DFT results

Formula  Symmetry  Case  experiment  Functional  Remark  Result
tetragonal LuAg<sub>2</sub>  I4/mmm  -  a = 3.628, c = 9.113 Å (MoSi2 type)  r²SCAN  -  a-axis length 3.631 Å; unit cell dimension c 9.147 Å
tetragonal EuPd<sub>2</sub>Si<sub>2</sub>  I4/mmm  -  highest zone-centre phonon 339 cm⁻¹ (tetragonal ThCr2Si2-type, single crystal, 300 K, Raman scattering)  r²SCAN+D4  without LO-TO splitting  highest Γ-point phonon frequency 364 cm⁻¹
monoclinic AuTeI  P2<sub>1</sub>/c  based on the r²SCAN-rVV10 crystal structure  optical gap 0.9 eV (approximate value, spectral reflectance)  G0W0 from r²SCAN  -  computed electronic band gap 1.6 eV
BaSnS2  P21/c  -  -  GGA-PBEsol  -  ΔH<sub>f</sub> -1.3 eV/atom
2H-tin disulfide  P-3m1  -  -  optB86b-vdW  -  volume 23 Å³/atom
luberoite (Pt<sub>5</sub>Se<sub>4</sub>)  -  -  formation enthalpy -265.4 kJ/mol (298 K)  PET-MAD (a learned potential that was trained on r²SCAN), at its own relaxed structure and not DFT's  -  ΔH<sub>f</sub> -0.4 eV/atom
Cr5Ge3  I4/mcm  -  a = 9.413, c = 4.78 Å (Cr5Si3 type)  optB86b-vdW  -  a-axis length 9.276 Å; unit cell dimension c 4.684 Å
HgTe  F-43m  -  band gap 0.0 eV (300 K)  r²SCAN+rVV10, corrected for spin-orbit coupling  -  computed electronic band gap 0.0 eV
L12 Mn3Ir  Pm-3m  -  a = 3.794 Å (γ', ordered Cu3Au type)  vdW-DF-cx  -  a-axis length 3.635 Å
tetragonal FeSb<sub>2</sub>O<sub>4</sub>  P4<sub>2</sub>/mbc  -  highest zone-centre phonon 709 cm⁻¹ (polarised Raman)  DFT-LDA  without LO-TO splitting  highest Γ-point phonon frequency 637 cm⁻¹
cubic Pd<sub>2</sub>HfIn  Fm-3m  -  a = 6.534 Å (polycrystal, powder X-ray diffraction)  optB86b-vdW  -  a-axis length 6.540 Å
monoclinic sodium trititanate  P2<sub>1</sub>/m  -  -  HSE06+D3  the highest of several in any direction  Γ-point LO phonon wavenumber 1007 cm⁻¹
trigonal Cs<sub>3</sub>Bi<sub>2</sub>I<sub>6</sub>Cl<sub>3</sub>  P-3m1  based on the r²SCAN-rVV10 crystal structure  band gap 2.07 eV  QSGW with the vertex  -  computed E<sub>g</sub>^dir 3.76 eV
tetragonal Zn<sub>3</sub>P<sub>2</sub>S<sub>8</sub>  P-4n2  single point on the r2SCAN geometry  band gap 3.12 eV (optical)  GLLB-SC  -  computed electronic band gap 4.2 eV
alpha-lithium iridate  -  -  ordered moment 0.4 μB (for Ir, 5.9 K, neutron powder diffraction)  DFT-LDA  -  spin moment at the Ir site 0.24 μ_B
klockmannite copper(II) selenide  P6<sub>3</sub>/mmc  -  formation enthalpy -39.6 kJ/mol, or -0.205 eV per atom (at 298 K, by calorimetry)  r²SCAN-L  -  ΔH<sub>f</sub> -0.2 eV/atom